DFT results

When a neutral Al vacancy defect (site 5 of 5) in Ni2Al9 in No. 14 (supercell of 44 atoms) is calculated with r²SCAN (remark: doubtful: the result may have an error that comes from the set-up or the analysis), the mean outward shift of the defect site's first shell of neighbours is 0.084 Å.
When a neutral Lu vacancy defect in Cs2Lu2Bi2S in No. 139 (supercell of 35 atoms) is calculated with HSE06, the density of states within about 0.4 eV of the Fermi level is 0.267 states/eV per atom.
We ran r²SCAN on AgCrTe2 in No. 166 and found that its volume is 28.8 Å³/atom.
When a (100)-oriented Be3ZnO4 surface in No. 121 (6.0 Å thick) is calculated with MACE-MPA-0 (machine-learned potential), the surface energy is 2.65 J/m2.
When skippenite (Bi2Se2Te) in R-3m is calculated with HSE06+D3(BJ), the calculated widest gap near the Fermi level is 1.140 eV and the calculated gap between filled and empty levels is 1.140 eV. When Bi2Se2Te (alloy, R-3m) is measured, the band gap is 0.25 eV (ARPES at 10-80 K).
When the (100) surface of La6AgGa in I4/mmm (10.6 Å film) is calculated with r²SCAN, the mean distance to the nearest neighbour is 3.248 Å, the distance between the film's outermost nuclei is 8.234 Å and the shortest distance between two atoms is 3.136 Å.
When a neutral In vacancy in Sc4InGaN2 in P-6m2 (32-atom cell, from the pure elements) is calculated with HSE06 (remark: doubtful: it includes the strain energy of another functional's geometry), the formation energy is 2.30 eV.
When a (101)-oriented TaPt surface in No. 123 (13.8 Å thick) is calculated with HSE12s, the work function is 4.90 eV.
We ran HSEsol on an Au atom occupying an Al lattice site (site 1 of 3) in orthorhombic MnAl6 (1 out of 24) and found that its density of states within about 0.4 eV of the Fermi level is 0.247 states/eV per atom.
When the (10-10) surface of Y3Pt2AgIn3 in P-62m (6.7 Å film) is calculated with TM (remark: doubtful: it includes the strain energy of another functional's geometry), the surface energy is 1.65 J/m2.
We ran MS-PBEl on the (110) surface of Y4NbN5 in I4 (15.8 Å film) and found that its calculated band gap is 0.00 eV.
We ran r²SCAN on a (100)-oriented Zn5S4Te surface in No. 82 (17.4 Å thick) and found that its electron affinity is 3.89 eV.
We ran PBEsol on Rh3Pb in No. 69 (remark: doubtful: it relaxed to a cell whose proportions differ from the given one's by over 8%) and found that its bulk modulus is 214 GPa.
We ran HSE06 on Ti3VS8 in No. 71 (remark: doubtful: it includes the strain energy of another functional's geometry) and found that its energy of mixing from TiS2 and VS2 in the P42/mnm structure is -25.18 meV/atom.
We ran PBEsol on AgAlSe2 in P-4m2 and found that its volume is 24.1 Å³/atom. As measured, AgAlSe2 (I-42d) has a volume of 23.83 Å³/atom (diffraction).
When Lu substituting for Mo in MoIr3 in P63/mmc (1 in 6) is calculated with LDA (remark: doubtful: it includes the strain energy of another functional's geometry), the substitution energy is -0.96 eV.
When the (110) surface of PtPS in P213 (8.2 Å film) is calculated with rev-vdW-DF2 (remark: doubtful: it includes the strain energy of another functional's geometry), the surface energy is 0.90 J/m2.
We ran SevenNet-l3i5 (machine-learned potential) on a Si atom occupying a Sn lattice site in Rh7Sn in No. 225 (1 out of 4) and found that its substitution energy is -0.80 eV.
We ran r²SCAN on a (100)-oriented BaMgAg surface in No. 129 (11.7 Å thick) and found that its mean distance to the nearest neighbour is 3.039 Å, its distance between the film's outermost nuclei is 9.458 Å and its shortest distance between two atoms is 2.786 Å.
We ran HISS on a (0001)-oriented CmCl3 surface in No. 176 (10.3 Å thick) and found that its largest spin moment on one atom is 6.830 μB.
We ran PBEsol on a neutral Cr interstitial in AgTl2CrCl6 in C2/m (30-atom cell, from the pure elements) and found that its formation energy is 1.67 eV.
When a (11-20)-oriented PbSn2S3 surface in No. 164 (8.2 Å thick) is calculated with PBEsol, the mean distance to the nearest neighbour is 2.642 Å, the distance between the film's outermost nuclei is 6.474 Å and the shortest distance between two atoms is 2.614 Å.
We ran HSE06 on the (100) surface of Mg2Ir2Si in P4/mbm (12.2 Å film) and found that its density of states within about 0.2 eV of the Fermi level is 0.306 states/eV per atom.
We ran optPBE-vdW on B8N3P4As in No. 25 and found that its formation energy is -0.25 eV/atom.
When a Cd atom occupying an In lattice site (site 1 of 3) in In3Ga3P2Sb4 in No. 8 (1 out of 9) is calculated with HSE06, the substitution energy is 0.60 eV.
When Ba2CuP2O8 in No. 12 is calculated with r²SCAN (remark: not the ground state), the volume is 16.0 Å³/atom.
We ran HSE06 on a W atom occupying a Mo lattice site (site 1 of 3) in Ti5Mo3N4 in No. 25 (1 out of 6) and found that its density of states within about 0.4 eV of the Fermi level is 0.371 states/eV per atom.
We ran r2SCAN+rVV10 on a neutral Sb-on-Sc antisite in Sc2CrSbO8 in Cmmm (24-atom cell) and found that its net spin moment of the cell is 4 μB and its largest spin moment on one atom is 1.822 μB.
We ran r²SCAN on τ4-FeAl3Si2 in No. 60 and found that its density of states within about 0.4 eV of the Fermi level is 0.245 states/eV per atom.
When a Ge atom occupying a Sn lattice site in BaAu2AlSn in No. 67 (1 out of 6) is calculated with HSE06, the substitution energy is 0.48 eV.
We ran r²SCAN on a Ni atom occupying a Cu lattice site in YCuW2O8 in No. 13 (1 out of 4) and found that its substitution energy is 0.27 eV.
We ran vdW-DF-C09 on a neutral O vacancy defect (next to 4 Cd) in CdZnO2 in No. 115 (32 atoms per supercell, pure elements as reference) and found that its formation energy is 2.54 eV.